formula & space group & case & lab value & method & result \\
\hline
LuAu2ScSe2S2 & Pmc21 & - & - & r2SCANh & ε∞ 7.56; frequency of the softest optical mode at the Brillouin-zone center 33 cm-1; highest Γ-point phonon frequency including LO–TO splitting 365 cm-1 \\
TiAuAl & F-43m & temperature: 300, bands: hse06, carriers: holes, doping: 19 & - & AMSET without the carriers' screening of phonons (r2SCAN's bands fitted to HSE06's, with spin-orbit coupling) & polar optical phonon scattering rate of holes in the pure crystal at 300 K 13.3 per ps; AMSET thermopower at 300 K for 10¹⁹ cm⁻³ hole doping 553 uV/K \\
lutetium oxide & Pbcn & - & Lu2O3 (phase not stated): density 9.42 g/cm³ (cubic) & DFT (r2SCAN) & D_calc 10.05 g/cm3; signed distance to the hull of all other phases (positive above) 63 meV per atom; crystal binding energy relative to isolated atoms 7.23 eV/atom \\
Ba3SiO & Pnma & temperature: 600, bands: hse06, carriers: electrons, doping: 19 & - & AMSET without the carriers' screening of phonons (r2SCAN's bands fitted to HSE06's, with spin-orbit coupling) & AMSET electron drift mobility at T = 600 K 27 cm² V⁻¹ s⁻¹; electron mobility μe at 600 K along the second-highest-mobility axis (AMSET) 23 cm² V⁻¹ s⁻¹; fraction of electron scattering due to polar phonons in the pure crystal at 600 K 98 %; electron POP scattering rate at 600 K (undoped crystal) 128.7 per ps; electron mobility at n = 10¹⁹ cm⁻³ and 600 K (AMSET) 25 cm² V⁻¹ s⁻¹; electrical conductivity at an electron concentration of 10¹⁹ cm⁻³ and 600 K (AMSET) 39 S/cm \\
Re3Ru2OsB9 & P63mc & - & - & DFT (r2SCAN) & D_calc 12.20 g/cm3; signed distance to the hull of all other phases (positive above) 14 meV per atom; crystal binding energy relative to isolated atoms 7.00 eV/atom; electronic density of states at the Fermi level N(EF) 0.27 per eV per atom \\
magnesium tungstate & C2/m & - & MgWO4 (P2/c): volume 10.98 Å³/atom (diffraction) & DFT (r2SCAN) & mean atomic volume 13.4 Å³ per atom \\
K6NaGeVO8 & P-1 & - & - & hybrid DFT (HSE06) & calculated energy band gap 4.77 eV \\
Ca2OCl2 & C2/c & - & - & DFT (r2SCAN) & mean atomic volume 21.8 Å³ per atom \\
ruthenium titanium germanide (Ru2TiGe) & P4/mmm & - & - & r2SCAN+rVV10 & magnetic moment per atom 0.00 Bohr magnetons per atom \\
lead bismuth selenide (PbBi8Se) & Imm2 & - & - & r2SCAN+rVV10 & calculated energy band gap 0.00 eV \\
gadolinium lutetium oxide (GdLuO3) & R3c & - & - & hybrid DFT (HSE06) & calculated smallest direct band-gap energy Eg,dir 5.81 eV; calculated Eg^SOC 5.55 eV \\
Cs4PrDy2BiSeS7 & Cm & gap: G0W0, wavelength: 193, period: 100, width: 30, height: 150 & - & r2SCAN with the gap of G0W0 from r2SCAN, with independent particles & film n at 193 nm 1.90; optical constant k of the film at 193 nm 1.30 \\